First-principles data

We ran HSE06 on AgHg2BSe4 (I-4, tetragonal) (ε_biax = +1.6% in the (001) plane) and found that its calculated direct gap Eg,dir is 0.589 eV, its strain-induced change in total energy is 2.442 meV/atom and its average in-plane stress (tensile positive) is 1.007 GPa.

We ran PBEsol on HfZr2PtS8 (C2/m) (remark: doubtful: the gap is so narrow that the bands may be inverted) and found that its electron band mass is 0.41 mₑ.

When ordered GaP0.8Sb0.2 (R3m, rhombohedral) (at 3 GPa) is calculated with PBEsol, the min. optical phonon freq. at Γ (imag. as negative) is 37.24 cm^-1.

When CdZn3Se4 (P-4m2) is calculated with HSE06, the calculated bandgap energy is 2.01 eV. Experimentally, CdZn3Se4 (alloy, F-43m) has a band gap of 2.46 eV (film, 15 K, photoluminescence).

When iron diantimonide (I4/mcm, tetragonal) is calculated with PBEsol+DMFT, the calculated bandgap energy is 0.00 eV. Experiment gives FeSb2 (marcasite, Pnnm) a band gap of 0.03 eV (single crystal, electrical resistivity).

We ran PBEsol on Cu3AlS4 (I-42m) (+2.25% uniaxial strain along [001], other dimensions held) (remark: without LO-TO splitting) and found that its highest optical phonon frequency at Γ is 412 cm^-1.

When Pb2Nb2O7 (Cmc2_1, orthorhombic) is calculated with PBEsol, the volume per atom is 14.1 Å3/atom.

When ZnFeP2O7 (P1) is calculated with HISS, the net spin moment is 0.36 μB per atom.

When LaTeF (P63/mmc) (on the lattice of LaSeF) is calculated with HSE06, the calculated bandgap energy is 1.41 eV.

We ran PET-MAD-S 1.6 (machine-learned potential) on Ag3AuTeSe (R3) (-0.8% biaxial strain in the (0001) plane) (remark: without LO-TO splitting) and found that its highest optical phonon frequency at Γ is 191 cm^-1.

When zinc-blende magnesium selenide (F-43m, cubic) is calculated with PBEsol, the highest Γ-point phonon frequency of the simulation cell is 314.8 cm^-1.

When ZrTi2Ni3Si3 (P3m1, trigonal) is calculated with rSCAN (remark: doubtful: it includes the strain energy of another functional's geometry), the E_form is -0.83 eV/atom.